Calculated properties

Measurements on Al (face-centred cubic, Fm-3m) find a bulk modulus of 76.9 GPa (literature experiment). dhcp Al was studied in r²SCAN, where its bulk modulus equals 92 GPa. Within GGA-PBE, TiAgAl2 (P4/mmm) is found to have a bulk modulus of 109 GPa. Within PET-OMat-S (machine-learned potential), TaCu (R-3m) is found to have a bulk modulus of 164 GPa. Within r2SCAN+D3(BJ), Mg2SSe (P-4m2) is found to have a bulk modulus of 58 GPa. Within SevenNet-l3i5 (machine-learned potential), LuNbO4 (P21) is found to have a bulk modulus of 176 GPa. Measurements on TiN (Fm-3m) find a bulk modulus of 277 GPa. Within BLYP, TiN is found to have a bulk modulus of 261 GPa. As measured, InAs (Fm-3m) has a bulk modulus of 40.6 GPa (rock-salt, high-pressure phase, extrapolated to zero pressure, EDXD). rock-salt InAs (Fm-3m) was studied in r2SCAN+SOC, where its bulk modulus equals 72 GPa. Within PET-OMat-S (machine-learned potential), Y2Sc3N5 (C2/m, No. 12) is found to have a bulk modulus of 170 GPa. ReSTe (F-43m, No. 216) was studied in PET-MAD-S 1.6 (machine-learned potential), where its bulk modulus equals 79 GPa. CrTiCN (P4/mmm) was studied in PET-OMat-S (machine-learned potential) (remark: not the ground state), where its bulk modulus equals 207 GPa. Li2Cr3NbO8 (R-3m) was studied in MACE-MPA-0 (machine-learned potential) (remark: not the ground state), where its bulk modulus equals 104 GPa. Within GGA-PBE, PbAl2HfO6 (P4/mmm, No. 123) is found to have a bulk modulus of 192 GPa. Experiment gives PbZrO3 (orthorhombic (I), Pbam) a bulk modulus of 154 GPa (Birch-Murnaghan fit with K' fixed at 4, high-pressure X-ray diffraction). cubic PbZrO3 (Pm-3m, No. 221) was studied in PET-MAD-S 1.6 (machine-learned potential), where its bulk modulus equals 169 GPa. Within GGA-PBE, Cs2MoNaF6 (Fm-3m, No. 225) is found to have a bulk modulus of 34 GPa. Experiment gives TiH2 (I4/mmm) a bulk modulus of 146 GPa (powder, synchrotron X-ray diffraction in a diamond anvil cell to 34 GPa). Within GGA-PBE, TiH2 (Fm-3m, No. 225) (in the unit cell of ZrH2) is found to have a bulk modulus of 41 GPa. Within PET-OMat-S (machine-learned potential), Cr2Fe2Ni (Fmm2, No. 42) is found to have a bulk modulus of 176 GPa. TiNbCo3Al3 (R-3m, No. 166) was studied in MACE-MPA-0 (machine-learned potential), where its bulk modulus equals 140 GPa. Experimentally, C (diamond, Fd-3m) has a bulk modulus of 444 GPa (298 K, isothermal, Reuss, from equation of state). Within Tersoff (force field), 4H diamond (C) (P63/mmc) is found to have a bulk modulus of 426 GPa. Within GGA-PBE, L12 ScGa3 is found to have a bulk modulus of 74 GPa. In experiments on SnTe (Fm-3m), the bulk modulus is 44.7 GPa (cubic, single crystal, 150 K, from single-crystal elastic constants). Within PET-OMAD-S (machine-learned potential), rock-salt SnTe (Fm-3m) is found to have a bulk modulus of 44 GPa. Al3As2Sb (P3m1, No. 156) was studied in vdW-DF-cx, where its bulk modulus equals 63 GPa. Within PET-OMat-S (machine-learned potential), rock-salt ZrAs is found to have a bulk modulus of 123 GPa. Within SevenNet-0 (machine-learned potential), LaCaAlTiO6 (F-43m, No. 216) is found to have a bulk modulus of 183 GPa. As measured, PbTe (Fm-3m) has a bulk modulus of 39.8 GPa. rock-salt PbTe (Fm-3m) was studied in rev-vdW-DF2, where its bulk modulus equals 41 GPa.